First-principles data

Within DFT (PBE), Nb₄Pd₃P₈ (space group P4̄m2) (at 3 GPa) is found to have a density of states within about 0.4 eV of the Fermi level of 0.411 states/eV per atom.

Within PET-OMat-S (machine-learned potential), NbPt₃SSe₇ (space group P3m1) (remark: doubtful: it includes the strain energy of another functional's geometry) is found to have a formation energy of -0.49 eV per atom.

Sr₂SnTiO₆ (space group P4/mmm) (started as P4mm) was studied in DFT (PBEsol), where its density equals 5.752 g/cm³, its mean distance to the nearest neighbour equals 2.123 Å, its lattice constant a equals 3.989 Å, its lattice constant c equals 7.943 Å and its shortest distance from Sn to another atom equals 1.995 Å.

Within PBE+D3(BJ), GeSSe (space group P3m1) (+0.5% uniaxial strain along [1-100]) is found to have a lattice constant a of 3.524 Å, a lattice constant c of 5.837 Å, a density of 4.873 g/cm³, a mean distance to the nearest neighbour of 2.480 Å, a shortest distance from Ge to its first shell of neighbours of 2.453 Å and a longest distance from Ge to its first shell of neighbours of 2.540 Å. In experiments on unstrained GeSSe (β), the density is 3.6 g/cm³ (after shock compression).

Within DFT-LDA, ordered MoVS₃.₅Se₀.₅ (space group Pm) (-3% uniaxial strain along [001]) is found to have a calculated band gap of 0.00 eV.

Within DFT (PBEsol), a sheet of BiSbSe₃ is found to have an electron affinity of 5.02 eV.

Within GFN1-xTB (tight binding), W₃VS₈ (space group Pmm2) (-0.8% uniaxial strain along [100]) is found to have a volume of 16.4 Å³ per atom.

CuHFCl (space group R3m) (+2% biaxial strain in the (0001) plane, other dimensions held) was studied in DFT-LDA, where its energy relative to the unstrained cell equals 4.100 meV/atom and its mean in-plane stress, positive in tension equals 2.082 GPa.

Within HSEsol, LaLuAl2O6 (space group I-42m) is found to have a calculated band gap of 5.32 eV.

InGaAsBi (space group R3m) was studied in PET-OMAD-S (machine-learned potential) (remark: without LO-TO splitting), where its highest zone-center phonon equals 228 cm⁻¹.

Within WC, KBiZr₂O₆ (space group P4/mmm) is found to have a calculated band gap of 2.05 eV.

Within DFT (PBEsol), CeRuPO (space group P4/nmm) (at 5 GPa) is found to have a lattice constant a of 3.946 Å, a lattice constant c of 7.708 Å, a density of 7.973 g/cm³, a mean distance to the nearest neighbour of 2.302 Å, a shortest distance from P to its first shell of neighbours of 2.301 Å and a longest distance from P to its first shell of neighbours of 2.301 Å. Measurements on CeRuPO (tetragonal ZrCuSiAs type, P4/nmm) at ambient pressure find a = 4.028, c = 8.256 Å (powder X-ray diffraction).

Sr₃GaNbO₇ (space group I4mm) was studied in MS2, where its calculated smallest direct gap equals 1.227 eV.

Within DFT (PBEsol), CaLaScO₄ (space group I4mm) is found to have a calculated smallest direct gap of 2.350 eV.

Sr₃HfZrO₇ (space group I4mm) was studied in DFT (PBEsol), where its formation energy equals -3.33 eV per atom.

Within DFT (PBEsol), LaBi₂ScO₆ (space group R3) (remark: doubtful) is found to have a hole mass (harmonic mean over directions) of 2.284 m_e.

Within DFT (PBEsol), ZrTaWSi₆ (space group P2) (-0.75% uniaxial strain along [010]) is found to have a lattice constant a of 4.769 Å, a lattice constant b of 6.534 Å, a lattice constant c of 4.792 Å, a density of 7.968 g/cm³, a mean distance to the nearest neighbour of 2.545 Å and a shortest distance from W to its first shell of neighbours of 2.553 Å.

ordered Al₀.₅In₀.₅GaS₃ (space group R3) (+3% uniaxial strain along [11-20]) was studied in DFT-LDA, where its electron effective mass equals 0.11 electron masses.

ordered In₀.₅Ga₀.₂₅Al₀.₂₅Sb (space group R3m) (+3% biaxial strain in the (0001) plane) was studied in DFT (PBEsol), where its energy relative to the unstrained cell equals 16.10 meV/atom and its mean in-plane stress, positive in tension equals 2.615 GPa.

Within DFT (PBE), a sheet of CdGeCl6 is found to have a calculated smallest direct gap of 2.729 eV.

calcium magnesium nitride (CaMg₂N₂) (space group P3̄m1) was studied in DFT (PBE), where its elastic Debye temperature equals 696.4 K.

Within r2SCAN meta-GGA, Ti₈Mo₄CN₃ (space group P3̄m1) is found to have a volume of 13.2 Å³ per atom.

Within DFT (PBE), Ni₆B₂Pb₅ (space group P6̄2m) is found to have a lattice constant a of 6.747 Å and a lattice constant c of 5.495 Å.

SnPtS₂Se₂ (space group Pm) (at 2 GPa) was studied in PBE+D3(BJ), where its lowest optical phonon at the zone centre (negative if imaginary) equals 94.45 cm⁻¹.

magnesium oxide (MgO) (space group P4₂/mnm) (on the lattice of ZnO) was studied in PET-MAD-S 1.6 (machine-learned potential), where its bulk modulus equals 116 GPa. When unstrained MgO (magnesiowustite) is measured, the bulk modulus is 160 GPa (isothermal).

Within MACE-MPA-0 (machine-learned potential), LiBiO3 (space group R-3c) (-2% biaxial strain in the (0001) plane) is found to have an energy relative to the unstrained cell of 6.258 meV/atom and a mean in-plane stress, positive in tension of -4.091 GPa.

Within PET-MAD-S 1.6 (machine-learned potential), ordered Hf₀.₅Ti₀.₅N (space group P6̄m2) is found to have a lowest optical phonon at the zone centre (negative if imaginary) of 197.9 cm⁻¹.

magnesium sulfate (MgSO₄) (space group Cmcm) was studied in MACE-MPA-0 (machine-learned potential), where its formation energy equals -2.13 eV per atom. Experiment gives it a formation enthalpy of -2.2195 eV/atom (298 K).

2H-SnS2 (space group P-3m1) was studied in PBE+D3(BJ), where its lowest optical phonon at the zone centre (negative if imaginary) equals 201.3 cm⁻¹, its mean electronic relative permittivity equals 8.115 and its long-wavelength refractive index (mean over directions) equals 2.849. Experimentally, it has an electronic permittivity of 7.6 (in the basal plane) and a refractive index of 2.16 (at 589 nm, least principal value).

Within DFT (PBEsol), InSbNAs (space group R3m) (remark: without LO-TO splitting) is found to have a highest zone-center phonon of 518 cm⁻¹.

Within r2SCAN meta-GGA, CsBaI₃ (space group Pnma) (-1.5% uniaxial strain along [001]) is found to have a hole mass (harmonic mean over directions) of 1.142 m_e, an energy relative to the unstrained cell of 0.288 meV/atom and a uniaxial stress, positive in tension of -0.102 GPa.

Within DFT (PBE), Mg₂HfGeO₆ (space group R3) is found to have a volume of 10.9 Å³ per atom.